Calculated properties

rhombohedral CrCl3 (R-3), sheet, 1 layer | HSE06 | theoretical band gap 4.0 eV; vs lab value: CrCl3 (2D monolayer of edge-sharing CrCl6 octahedra, R-3): band gap = 2.68 eV (monolayer, film, 4.3 K, scanning tunnelling spectroscopy)
dibismuth tritelluride (R-3m), 2D sheet, 1 layer | HSE06@PBE | theoretical band gap 1.5 eV; vs lab value: Bi2Te3 (rhombohedral tetradymite, R-3m): band gap = 0.14 eV (film, 10 layers, 300 K, ARPES)
ordered Hf0.5Zr0.5O2 (P21/m), (010) face, 3.6 Å film | PBE | ionization energy 6.2 eV
corundum-type diindium trioxide, (0001) face, 9.8 Å film | MACE-MPA-0+D3(BJ) (machine-learned potential) | surface energy 1.4 J/m2
alpha-plumbous oxide, 2D sheet, 3 layers | HSE06@PBE | ionization energy 4.9 eV
lithium scandium oxide (P41212), (001) face, 4.9 Å film | PBEsol | ionization energy 4.9 eV
Ge7C (Cm) | SevenNet-l3i5 (machine-learned potential) | energy of formation 0.3 eV/atom
alpha-quartz silicon(IV) oxide (P3221), (0001) face, 5.4 Å film | PBE (remark: doubtful: it includes the strain energy of another functional's geometry) | surface energy 2.2 J/m2; vs lab value: SiO2 (quartz, P3121): mean surface energy = 0.78 J/m² (powder)
Sb2SeTe2 (R3m), 2D sheet, 2 layers | PBE+D3(BJ)+SOC (remark: doubtful) | ionization energy 5.2 eV
PtMo2TiS8 (P3m1) | PBE+D3(BJ) (remark: doubtful) | density of states within about 0.4 eV of the Fermi level 0.319 states/eV per atom
PtSnS2Se2 (P2/m), 2D sheet, 2 layers | HSE06@PBE | theoretical band gap 1.7 eV
lithium bismuthate (R-3c), (11-20) face, 10.9 Å film | PBE | surface energy 1.0 J/m2